{"compound": "MgScPt2Ga2", "space_group": "P-3m1", "method": "PBEsol", "remark": "without LO-TO splitting", "top zone-centre optical mode [cm^-1]": 314}
{"compound": "TiS", "space_group": "P-6m2", "system": "+1.5% shear strain between [1-100] and [0001]", "method": "MACE-MPA-0 (machine-learned potential)", "strain energy [meV atom⁻¹]": 1.133, "shearing stress [GPa]": 1.616}
{"compound": "YRhPdIn", "space_group": "F-43m", "method": "PBEsol", "minimum optical phonon frequency ω_min at the Γ point (imaginary modes negative) [cm^-1]": 101.8}
{"compound": "AlYZn4", "space_group": "P6/mmm, No. 191", "method": "r²SCAN", "ρ(300 K) [μΩ cm]": 15}
{"compound": "L12 Pd3Au", "method": "r²SCAN", "total EPC strength λ": 0.274, "mean free path of electrons at 300 K [nm]": 16.50}
{"compound": "AuCu", "space_group": "Pmma, No. 51", "method": "r2SCAN+D3(BJ)-ATM", "V/N [Å3/atom]": 14, "experimental value": "AuCu (P4/mmm): volume = 14.39 Å³/atom (diffraction)"}
{"compound": "VWCN", "space_group": "P3m1", "system": "-0.8% uniaxial strain along [11-20]", "method": "r2SCAN+SOC", "calculated energy band gap [eV]": 0.0}
{"compound": "Hf3CB2", "space_group": "I4/mmm, No. 139", "method": "PBEsol", "minimum optical phonon frequency ω_min at the Γ point (imaginary modes negative) [cm^-1]": 110.0, "ρab (phonon-limited, 300 K) [μΩ cm]": 8.245, "ρph(300 K) along c [μΩ cm]": 8.725, "total EPC strength λ": 0.331, "mean free path of electrons at 300 K [nm]": 11.23}
{"compound": "ZnYPd2", "space_group": "P4/mmm, No. 123", "method": "r²SCAN", "ρ [g/cm3]": 8.628, "nearest-neighbor distance averaged over all atoms [Å]": 2.783, "length of lattice vector a [Å]": 3.359, "c-axis length [Å]": 6.261, "⟨d⟩ from the Zn site to its 8 NNs [Å]": 2.736}
{"compound": "Sr2Ni4Si3Ge", "space_group": "Amm2, No. 38", "method": "MACE-MPA-0 (machine-learned potential)", "polycrystalline transverse sound velocity [km/s]": 2.801, "Debye temperature from elastic wave velocities [K]": 357.2}
{"compound": "CuCdAlS3", "space_group": "Cm, No. 8", "system": "(001) in-plane biaxial strain of +2%, no out-of-plane cell relaxation", "method": "r²SCAN", "strain energy [meV atom⁻¹]": 8.274, "half-trace of the in-plane stress tensor (compression negative) [GPa]": 3.091}
{"compound": "Ba2Rh", "space_group": "Fm-3m, No. 225", "system": "using the Sr2Rh cell parameters", "method": "HSE06", "minimum optical phonon frequency ω_min at the Γ point (imaginary modes negative) [cm^-1]": 76.68}